Computed values

[HSE] AlLaN2 (space group #122): calculated min. direct gap = 3.41 eV
[HSE] HgCr2O7 (space group C2): calculated min. direct gap = 3.27 eV
[HSE06+D3] CuAlS2 (space group Pmc21): calculated min. direct gap = 3.12 eV, mass density = 3.58 g/cm3, E_hull (compound itself excluded from the hull) = 13 meV/atom; vs observed: CuAlS2 (I-42d): density 3.45 g/cm³; CuAlS2 (chalcopyrite, I-42d): band gap 3.5 eV
[HSE] La3SbS3 (space group #9): calculated min. direct gap = 1.26 eV
[HSE06+D3] K4Li2BiSb (space group Amm2): calculated min. direct gap = 1.49 eV, mass density = 3.13 g/cm3, E_hull (compound itself excluded from the hull) = 61 meV/atom
[r²SCAN] Cu3HgGaS4 (space group Cm): calculated min. direct gap = 0.32 eV
[HSE] Ca3Sb2 (space group #62): calculated min. direct gap = 1.32 eV
[HSE] 1T-Sc2CCl2 (space group #164): calculated min. direct gap = 2.01 eV
[HSE] LiOH·H2O (space group #12): calculated min. direct gap = 6.77 eV
[HSE06+D3] BiSb3O4F12 (space group P1): calculated min. direct gap = 3.50 eV, mass density = 5.14 g/cm3, E_hull (compound itself excluded from the hull) = 154 meV/atom
[HSE] Ba3O5H4 (space group #166): calculated min. direct gap = 4.80 eV
[r²SCAN] AlAsO4 (space group #62): calculated min. direct gap = 4.43 eV
[HSE] RbOH (space group Pnma): calculated min. direct gap = 5.03 eV
[r²SCAN] K3BaH5 (space group P-3m1): calculated min. direct gap = 2.47 eV
[HSE] Li5NBr2 (space group Immm): calculated min. direct gap = 3.50 eV
[HSE] SnLuKO4 (space group #62): calculated min. direct gap = 3.76 eV
[HSE] Ba2ZnWO6 (space group Fm-3m): calculated min. direct gap = 4.56 eV
[HSE] Sillén-type BiBaO2Br: calculated min. direct gap = 4.33 eV
[HSE] Na2B3N3S (space group #150): calculated min. direct gap = 3.17 eV
[r²SCAN+U] NiGd2BaO5 (space group #71): calculated min. direct gap = 2.85 eV
[HSE] 3R-InAgO2: calculated min. direct gap = 2.47 eV; vs observed: smallest direct gap 3.0 eV (3-layer polytype, powder, diffuse reflectance)
[r²SCAN] IrZnF6 (space group #148): calculated min. direct gap = 0.48 eV
[HSE] Mg2SeS (space group #123): calculated min. direct gap = 3.21 eV
[HSE] CaGa2O4 (space group Cmcm): calculated min. direct gap = 4.36 eV
[HSE] NaGe2N3 (space group #36): calculated min. direct gap = 4.13 eV
[HSE] Ta2SrO6 (space group #162): calculated min. direct gap = 6.05 eV; vs observed: Ta2SrO6 (orthorhombic, Pnma): band gap 4.4 eV
[HSE] Zn4SiTe6 (space group #21): calculated min. direct gap = 1.89 eV
[r²SCAN+rVV10] NbRbO3 (space group #99): calculated min. direct gap = 2.82 eV
[HSE] LaSeBr (space group #166): calculated min. direct gap = 3.57 eV
[HSE] Zn4Cd2Ba3O9 (space group #71): calculated min. direct gap = 2.75 eV
[HSE] AlHg2CuTe4 (space group #121): calculated min. direct gap = 0.98 eV
[HSE] PbUO4 (space group Pbcm): calculated min. direct gap = 3.17 eV